Computed values

- Fe₃Sn [P6₃/mmc], +1% uniaxial strain parallel to [11̄00]: mBEEF average DOS within approximately ±0.2 eV of the Fermi level 0.554 states/eV per atom, electron spin polarization in an energy window around E_F -27.23 %, largest atomic spin magnetic moment 2.552 Bohr magnetons [observed: unstrained Fe3Sn (P63/mmc): ordered moment 2.27 μB (single crystal, for Fe, 2 K, SQUID saturation magnetisation per Fe)]
- CaAuHg₃ [I4mm]: vdW-DF3-opt2 average DOS within approximately ±0.2 eV of the Fermi level 0.433 states/eV per atom
- Ca₅Sc₃ [Cmmm]: PBEsol average DOS within approximately ±0.2 eV of the Fermi level 1.964 states/eV per atom, Voigt–Reuss–Hill shear modulus 7.28 GPa, modulus of elasticity (Hill average) 19.96 GPa, Voigt-Reuss-Hill Poisson ratio ν_VRH 0.371, longitudinal sound velocity v_l (polycrystalline) 4.055 km/s, transverse acoustic velocity v_T in polycrystalline form 1.835 km/s
- Fe6Si [R-3m], no spin: optPBE-vdW average DOS within approximately ±0.2 eV of the Fermi level 2.790 states/eV per atom, relative energy vs. the run started from ferromagnetic order 375.7 meV per Fe atom